| crystal | symmetry | case | functional | remark | result | experiment |
|---|---|---|---|---|---|---|
| B20 CoGe | #198 | neutral Ge vacancy, 32-atom supercell | PBEsol | - | largest shift of a host atom 0.139 Å | - |
| rock-salt YP | #225 | - | WC | - | volume 22.0 Å³/atom | volume = 22.57 Å³/atom (diffraction) |
| TaNbMo2As8 | #8 | - | r2SCAN | - | density of states within about 0.4 eV of the Fermi level 0.299 states/eV per atom | - |
| ordered Ge1.5Si1.5N4 | #5 | neutral N vacancy (site 4 of 4), 28-atom cell, μ_i = μ_i(pure element) | TPSS | doubtful: it includes the strain energy of another functional's geometry | formation energy 4.18 eV | - |
| tetragonal PbTiO3 | - | neutral interstitial H, 30-atom cell, μ_i = μ_i(pure element) | SevenNet-0 (machine-learned potential) | doubtful: it relaxed to a cell whose proportions differ from the given one's by over 8% | formation energy 0.58 eV | - |
| scotlandite (PbSO3) | - | (0 1 0) surface plane, 10.6 Å thick layer | RPBE | - | electron affinity 2.64 eV | - |
| NiCu5 | C2/m | (100) surface, 6.1 Å film | r2SCAN | - | work function 4.88 eV | - |
| wurtzite CdSe | #186 | Se-site Sb, doped with 12.5% antimony | r2SCAN | - | theoretical widest gap near the Fermi level 0.509 eV; theoretical gap between filled and empty levels 0.000 eV | undoped CdSe (P63mc): band gap = 1.74 eV (300 K) |
| Mg2CoO4 | #227 | - | PBE | - | largest spin moment on one atom 3.039 μB | - |
| HfZrNbN3 (11-20) | #156 | 9.6 Å thick layer | r2SCAN | - | work function 3.14 eV | - |
| YAl3PN3 | #8 | - | PBEsol | - | volume 14.0 Å³/atom | - |
| In8P3As2Sb3 | #6 | - | mBJ | - | theoretical band gap 0.20 eV | - |
| Mg2SnZn9O12 | #157 | - | PBEsol | - | formation energy -1.63 eV/atom | - |
| ordered Hf0.75Ti0.25O2 | #121 | neutral O vacancy (4-fold site), 24-atom cell, μ_i = μ_i(pure element) | LDA | - | formation energy 6.27 eV | - |
| ordered Ga0.5Al0.5N | #166 | N-site C, doped with 12.5% carbon | PBE | doubtful | net spin moment of the cell 0.261 μB; largest spin moment on one atom 0.062 μB | - |
| Pt3Se5S | #146 | - | PBE | doubtful | density of states within about 0.2 eV of the Fermi level 0.189 states/eV per atom | - |
| ZrTiS4 | P-3m1 | P substituting for S (next to 3 Zr), 1 in 16 | LDA | doubtful: it includes the strain energy of another functional's geometry | substitution energy 2.37 eV | - |
| hexagonal Pd2Ge | - | - | r2SCAN | doubtful: it includes the strain energy of another functional's geometry | formation energy -0.53 eV/atom | - |
| Ta2NbC3 | Immm | - | PBEsol | - | volume 10.9 Å³/atom | - |
| Ga3P2Sb (11-20) | #156 | 4.0 Å thick layer | PBEsol | - | theoretical smallest direct gap 1.681 eV | Ga3P2Sb (alloy, F-43m): band gap = 1.7 eV (film, spectroscopic ellipsometry) |
| Hf4TaS6Te4 | #164 | neutral Te self-interstitial, 45-atom supercell | vdW-DF-cx | - | density of states within about 0.4 eV of the Fermi level 0.427 states/eV per atom | - |
| Pb2ZrTiO6 | I4mm | N substituting for O (site 1 of 3), 8.33% N | PBEsol | - | change in volume per atom 0.778 % | - |
| ordered Hf0.75Ti0.25C | #166 | - | PBE | - | density of states within about 0.4 eV of the Fermi level 0.159 states/eV per atom | - |
| Li2O | #166 | neutral O vacancy, +1.6% biaxial strain in the (111) plane, 24-atom supercell | HSE06@PBE | - | theoretical widest gap near the Fermi level 2.985 eV; theoretical gap between filled and empty levels 2.703 eV | undoped Li2O (Fm-3m): optical gap = 6.6 eV (optical absorption) |
| ordered Mg0.5Zn0.5O (11-20) | #156 | 4.9 Å thick layer | LDA | - | electron affinity 3.95 eV | - |
| Fe2CoNiB2 | #42 | - | PBEsol | - | lattice constant a 4.149 Å; lattice constant b 6.930 Å; lattice constant c 7.131 Å; density 8.130 g/cm³; mean distance to the nearest neighbour 2.108 Å; shortest distance between two atoms 2.074 Å | - |
| Hf7ZrC8 | P4/mmm | neutral N interstitial, 32-atom cell, from the pure elements | revPBE | doubtful: it includes the strain energy of another functional's geometry | formation energy 3.44 eV | - |
| HfV3O8 | #47 | - | PBEsol | - | magnetic moment 0.25 μB/atom | - |
| Hg2ZnTe3 (0 1 0) | #44 | 6.9 Å thick layer | r2SCAN+rVV10 | - | electron affinity 3.95 eV | - |
| ordered InAs0.6Sb0.4 (1 0 0) | #119 | 4.4 Å thick layer | PBE+D4 | doubtful: it includes the strain energy of another functional's geometry | surface energy 0.51 J/m2 | - |
| SnSi5C6 | #156 | - | PBE | - | lattice constant a 3.177 Å; lattice constant c 15.68 Å | - |
| hexagonal diamond Si | P63/mmc | - | PBEsol | - | volume 20.1 Å³/atom | Si (Fd-3m): volume = 20.02 Å³/atom (298 K, diffraction) |